Computed values

With MACE-MPA-0 (machine-learned potential), we obtain for Al2 Bi1 La1 O6 (#44) (remark: without LO-TO splitting) an ω_max(Γ) of 722 cm-1. Calculations on B2 Hf1 Ti1 (#11) with PET-OMat-S (machine-learned potential) (remark: without LO-TO splitting) yield an ω_max(Γ) of 709 cm-1. With PET-MAD-S 1.6 (machine-learned potential), we obtain for Pd4Al3Pb (R3) (remark: without LO-TO splitting) an ω_max(Γ) of 303 cm-1. Calculations on Br2 I1 Rb1 Sr1 (#123) with PBE+SOC (remark: without LO-TO splitting) yield an ω_max(Γ) of 164 cm-1. With r2SCAN, we obtain for Mn1 Ni1 Sb1 (#216) (same cell size and shape as MnPtSb) (remark: without LO-TO splitting) an ω_max(Γ) of 162 cm-1. With MACE-MPA-0 (machine-learned potential), we obtain for Pt1 S7 Sn3 Zr1 (#107) (remark: without LO-TO splitting) an ω_max(Γ) of 364 cm-1. Calculations on Ba1 O6 Pb1 Sn1 Sr1 (#25) with SevenNet-0 (machine-learned potential) (remark: without LO-TO splitting) yield an ω_max(Γ) of 677 cm-1. With PET-OMat-S (machine-learned potential), we obtain for Co2SiWO7 (Cm) (remark: without LO-TO splitting) an ω_max(Γ) of 998 cm-1. With SevenNet-0+D3(BJ) (machine-learned potential), we obtain for Bi1 C2 V1 (#186) (ε_biax = +1.2% in the (0001) plane) (remark: doubtful: it relaxed to a cell whose proportions differ from the given one's by over 8%; without LO-TO splitting) an ω_max(Γ) of 805 cm-1. With revPBE, we obtain for rock-salt LaP (Fm-3m) (remark: without LO-TO splitting) an ω_max(Γ) of 162 cm-1. Calculations on Ga1 N2 Sc1 (#123) (same cell size and shape as ScInN₂) with LDA (remark: without LO-TO splitting) yield an ω_max(Γ) of 450 cm-1. Calculations on C1 Ga2 S1 (#160) (+1% axial strain in the [0001] direction) with PBEsol (remark: without LO-TO splitting) yield an ω_max(Γ) of 630 cm-1. Calculations on gallium monophosphide (ε_biax = +2.4% in the (001) plane, all other strains zero) with PBE (remark: without LO-TO splitting) yield an ω_max(Γ) of 325 cm-1. In experiments on unstrained GaP (F-43m), the highest zone-centre phonon is 366 cm⁻¹ (300 K, infrared reflectivity). Calculations on Ni4 O8 Si1 Ti1 (#216) with MACE-MPA-0 (machine-learned potential) (remark: without LO-TO splitting) yield an ω_max(Γ) of 758 cm-1. With rVV10, we obtain for NbPt3S4Se4 (P2/m) (remark: without LO-TO splitting) an ω_max(Γ) of 321 cm-1. With GFN1-xTB (tight binding), we obtain for SiGe (P3m1) (-0.75% biaxial strain in the (0001) plane) (remark: without LO-TO splitting) an ω_max(Γ) of 388 cm-1. Experimentally, Si0.5Ge0.5 (diamond-type random alloy, Fd-3m) has a highest zone-centre phonon of 490 cm⁻¹ (film, 300 K, Raman scattering). With PBEsol, we obtain for δ1-molybdenum mononitride (ε_biax = +2.4% in the (0001) plane) (remark: without LO-TO splitting) an ω_max(Γ) of 488 cm-1. Calculations on Ge3 N8 Si3 (#174) with PBE (remark: without LO-TO splitting) yield an ω_max(Γ) of 959 cm-1. Calculations on Br1 Ge1 I2 Rb1 (#8) (+2.4% axial strain in the [001] direction) with PBEsol (remark: without LO-TO splitting) yield an ω_max(Γ) of 172 cm-1. Calculations on Ca3 Cd1 O4 (#65) (-1.5% axial strain in the [100] direction) with PET-OMAD-S (machine-learned potential) (remark: without LO-TO splitting) yield an ω_max(Γ) of 461 cm-1. With MACE-MPA-0 (machine-learned potential), we obtain for Ag1 Br1 Cl1 Li1 (#123) (remark: without LO-TO splitting) an ω_max(Γ) of 142 cm-1. With PBEsol, we obtain for HfZrO4 (P-4m2) (at 4 GPa) (remark: without LO-TO splitting) an ω_max(Γ) of 671 cm-1. With PET-MAD-S 1.6 (machine-learned potential), we obtain for C1 Ge3 (#164) (remark: without LO-TO splitting) an ω_max(Γ) of 665 cm-1. With PBEsol, we obtain for AlB2-type NbB2 (P6/mmm) (remark: without LO-TO splitting) an ω_max(Γ) of 809 cm-1.